First-principles data

According to PBE, C15 HfZn2 [Fd-3m] has a lattice constant a of 7.349 Å, a density of 10.35 g/cm³ and a mean distance to the nearest neighbour of 2.748 Å. Experiment gives HfZn2 (Fd-3m) a = 7.32 Å (diffraction).
At the PBE level, Fe4Co3Pt [P4/mmm] shows a density of states within about 0.2 eV of the Fermi level of 0.969 states/eV per atom, a spin polarisation near the Fermi level of -68.78 % and a largest spin moment on one atom of 2.821 μB.
At the PET-OMat-S (machine-learned potential) level, orthorhombic TaMo [Cmmm] shows a bulk modulus of 220 GPa.
At the r²SCAN level, monoclinic RuCoIr2Si8 [P2/m] (+3% uniaxial strain parallel to [010]) shows a calculated band gap of 0.00 eV.
At the PBE+D3(BJ) level, monoclinic indium monotelluride [C2/m] (remark: doubtful: the gap is so narrow that the bands may be crossed or inverted) shows a calculated smallest direct gap of 0.213 eV. Experimentally, InTe (tetragonal TlSe-type, I4/mcm) has a band gap of 0.4 eV (77 K, scanning tunnelling spectroscopy).
According to PBEsol, tetragonal Ba2HgFeS4 [P4/mmm] has a volume of 27.3 Å³ per atom.
At the PW91 level, trigonal magnesium arsenide [P-3m1] (lattice fixed to that of Mg3Sb2) (remark: without LO-TO splitting) shows a highest zone-center phonon of 207 cm⁻¹.
At the LDA level, tetragonal lithium gallate [P4/mmm] (-1.6% uniaxial strain parallel to [001]) (remark: without LO-TO splitting) shows a highest zone-center phonon of 751 cm⁻¹.